DD-r2SCANH with spin-orbit coupling gives K2ZnSb(SH)S3 (P-1, #2) a calculated energy gap of 4.5 eV.

HSE06 predicts that LiGdMg6Ga8Al8O32 (P1, #1) has a calculated energy gap of 5.3 eV.

LDA gives ZrRhIr2Au2 (C2/m, #12) a calculated energy gap of 0.0 eV.

r2SCAN gives Sc3As2Se (Immm, #71) a calculated energy gap of 0.0 eV.

HSE06 predicts that CaMg4O5 (R-3m, #166) has a calculated energy gap of 6.0 eV.

GW (G₀W₀@r2SCAN) predicts that LiCd2Al5Te10 (I-4, #82) (start: r²SCAN) has a calculated energy gap of 3.0 eV.

r2SCAN predicts that HfTa2ZnC2 (P6_3/mmc, #194) has a calculated energy gap of 0.0 eV.

HSE06 gives BeCO3 (P3_121, #152) a calculated energy gap of 8.1 eV.

HSE06 predicts that InGaAl2Te6 (P1, #1) has a calculated energy gap of 1.5 eV.

r2SCAN0 gives CaMg2F6 (C2/m) a calculated energy gap of 10.7 eV.

HSE06+D3 gives TlCd2InO2(OH)4F2 (P1) a calculated energy gap of 2.8 eV.

PBEsol predicts that Ni4ZnGa3Pb (P4/nmm, #129) has a calculated energy gap of 0.0 eV.

DD-r2SCANH predicts that bixbyite Al2O3 has a calculated energy gap of 9.3 eV. When Al2O3 (R-3c) is measured, the band gap is 8.8 eV.

HSE06 gives FeSi23O47F (P1, #1) a calculated energy gap of 4.5 eV.

HSE06 predicts that PbSn7Te8 (Pmmm, #47) (remark: without spin-orbit coupling) has a calculated energy gap of 0.2 eV.

DD-RSH-CAM predicts that Mg2C3 (C2/m, #12) has a calculated energy gap of 2.6 eV.

r2SCAN+rVV10 gives Nb6SiS14 (P1, #1) a calculated energy gap of 0.1 eV.

r2SCAN+rVV10 gives MgAs4 (P4_12_12, #92) a calculated energy gap of 1.1 eV.

DD-RSH-CAM with spin-orbit coupling predicts that anorpiment (As2S3) has a calculated energy gap of 3.0 eV. Experiment gives As2S3 (phase not stated) a band gap of 2.6 eV.

r2SCAN predicts that Sr4Sb2O (I-42d, #122) has a calculated energy gap of 0.9 eV.

HSE06 predicts that InBr (Cmcm, #63) has a calculated energy gap of 1.4 eV. Experiment gives InBr (Cmcm) a band gap of 2.13 eV (an indirect exciton gap, at 2 K, by wavelength-modulated absorption, on a single crystal).

HSE06 predicts that Ge15Se2 (P-3m1, #164) has a calculated energy gap of 0.7 eV.

HSE06 gives MgHgGeTe4 (I-4, #82) a calculated energy gap of 1.4 eV.

HSE06 gives LuBeAlO4 (Pnma) a calculated energy gap of 6.7 eV.

HSE06 gives K2S (P-62m, #189) a calculated energy gap of 3.1 eV.

r2SCAN+rVV10 gives PbICl (Pnma, #62) a calculated energy gap of 3.1 eV.

r2SCAN predicts that La2Gd4O9 (C2/m, #12) has a calculated energy gap of 4.3 eV.

r2SCAN predicts that Y3Ni2RhAs3 (Cmcm) has a calculated energy gap of 0.0 eV.

HSE06 predicts that NaY5W12O32 (P2/m, #10) has a calculated energy gap of 2.5 eV.

r2SCAN+rVV10 predicts that K2Ir8BeAl5Ge2 (I4/mmm, #139) has a calculated energy gap of 0.0 eV.

r2SCAN+rVV10 gives Rb8H3O (R-3m, #166) a calculated energy gap of 0.0 eV.

r2SCAN gives Ru15IrSi16 (Fm-3m) a calculated energy gap of 0.0 eV.